PBEsol predicts that NbAs (niobium arsenide) (I41md) (remark: without LO-TO splitting) has a maximum zone-center phonon frequency (no LO-TO splitting) of 271 cm^-1. In the lab, NbAs (I41md) shows a highest zone-centre phonon of 275 cm⁻¹ (body-centred tetragonal, non-centrosymmetric (C4v), single crystal, 300 K, Raman spectroscopy).
PBEsol predicts that the La-Sc-Ga compound LaScGa2 (P4/mmm) (+1% axial strain in the [001] direction) (remark: without LO-TO splitting) has a maximum zone-center phonon frequency (no LO-TO splitting) of 200 cm^-1.
GFN1-xTB (tight binding) gives ZrSe3 (P21/m) (remark: without LO-TO splitting) a maximum zone-center phonon frequency (no LO-TO splitting) of 247 cm^-1. As measured, ZrSe3 (P21/m) has a highest zone-centre phonon of 302 cm⁻¹ (ZrSe3 type, Ag mode, Se-Se pair stretch, Raman).
PBEsol gives CuAl2Se3I (Cm) (at 8 GPa) (remark: without LO-TO splitting) a maximum zone-center phonon frequency (no LO-TO splitting) of 423 cm^-1.
PBEsol gives the Y-Zn-Al compound Y2ZnAl6 (C2/m) (remark: doubtful: it relaxed to a cell whose proportions differ from the given one's by over 8%; without LO-TO splitting) a maximum zone-center phonon frequency (no LO-TO splitting) of 340 cm^-1.
SevenNet-0 (machine-learned potential) gives the Ca-La-Cd compound CaLa2Cd3 (P4/mmm) (same cell size and shape as CaLa2Zn3) (remark: without LO-TO splitting) a maximum zone-center phonon frequency (no LO-TO splitting) of 160 cm^-1.
Stillinger-Weber (force field) predicts that Cd3ZnSTe3 (R3m) (+3% biaxial strain parallel to (11-20), zero out-of-plane strain) (remark: without LO-TO splitting) has a maximum zone-center phonon frequency (no LO-TO splitting) of 327 cm^-1.
PBEsol gives Li2InGaSe4 (lithium indium gallium selenide) (I-4) (same cell size and shape as Li2InGaS4) (remark: without LO-TO splitting) a maximum zone-center phonon frequency (no LO-TO splitting) of 490 cm^-1.
PET-OMat-S (machine-learned potential) predicts that the Ta-Ir-Rh-Zn compound TaIrRhZn (I-4m2) (-0.75% axial strain in the [001] direction) (remark: without LO-TO splitting) has a maximum zone-center phonon frequency (no LO-TO splitting) of 192 cm^-1.
SevenNet-l3i5 (machine-learned potential) gives Cs2KZrOH5 (I4mm) (remark: without LO-TO splitting) a maximum zone-center phonon frequency (no LO-TO splitting) of 1469 cm^-1.
PET-MAD-S 1.6 (machine-learned potential) gives B11 TiAg (P4/nmm) (remark: without LO-TO splitting) a maximum zone-center phonon frequency (no LO-TO splitting) of 306 cm^-1.
HSE06 predicts that Rb2AuAs (Cmcm) (remark: without LO-TO splitting) has a maximum zone-center phonon frequency (no LO-TO splitting) of 205 cm^-1.
GFN1-xTB (tight binding) gives cubic TiS2 (remark: without LO-TO splitting) a maximum zone-center phonon frequency (no LO-TO splitting) of 334 cm^-1.
HSE06 gives InCuS2 (indium copper sulfide) (P3m1) (same cell size and shape as YCuS2) (remark: without LO-TO splitting) a maximum zone-center phonon frequency (no LO-TO splitting) of 328 cm^-1. In experiments on unstrained InCuS2 (I-42d), the highest zone-centre phonon is 328 cm⁻¹ (infrared spectroscopy).
r²SCAN predicts that Ta3Cr2 (I4/mmm) (on the lattice of Ta3Mo2) (remark: without LO-TO splitting) has a maximum zone-center phonon frequency (no LO-TO splitting) of 231 cm^-1.
r²SCAN predicts that orthorhombic LaYO3 (under an applied pressure of 9 GPa) (remark: without LO-TO splitting) has a maximum zone-center phonon frequency (no LO-TO splitting) of 653 cm^-1.
LDA gives MgCdSe2 (magnesium cadmium selenide) (Pmn21) (remark: without LO-TO splitting) a maximum zone-center phonon frequency (no LO-TO splitting) of 278 cm^-1.
rVV10 predicts that S (Cmme) (at 1.5 GPa) (remark: without LO-TO splitting) has a maximum zone-center phonon frequency (no LO-TO splitting) of 706 cm^-1. Experimentally, S (Fddd) at ambient pressure has a highest zone-centre phonon of 476.8 cm⁻¹ (vibrational spectroscopy below 20 K).
PET-OMat-S (machine-learned potential) gives YSc2AlN4 (yttrium scandium aluminum nitride) (R-3m) (remark: without LO-TO splitting) a maximum zone-center phonon frequency (no LO-TO splitting) of 646 cm^-1.
MACE-MPA-0 (machine-learned potential) predicts that the Sc-Ir-Rh-Ga compound ScIrRhGa (F-43m) (same cell size and shape as ScIrCoGa) (remark: without LO-TO splitting) has a maximum zone-center phonon frequency (no LO-TO splitting) of 281 cm^-1.
HSE06 gives the Cd-Sc-Ag compound CdSc2Ag (P4/mmm) (same cell size and shape as CdY2Ag) (remark: without LO-TO splitting) a maximum zone-center phonon frequency (no LO-TO splitting) of 161 cm^-1.
EAM (force field) predicts that the W-Pd-Pt compound WPdPt (Cmcm) (+3.6% biaxial strain parallel to (100), zero out-of-plane strain) (remark: without LO-TO splitting) has a maximum zone-center phonon frequency (no LO-TO splitting) of 138 cm^-1.
PET-OMat-S (machine-learned potential) gives NbWSi (Fmmm) (remark: without LO-TO splitting) a maximum zone-center phonon frequency (no LO-TO splitting) of 445 cm^-1.
PBEsol predicts that the Fe-Ga compound Fe8Ga (I4/mmm) (remark: without LO-TO splitting) has a maximum zone-center phonon frequency (no LO-TO splitting) of 316 cm^-1.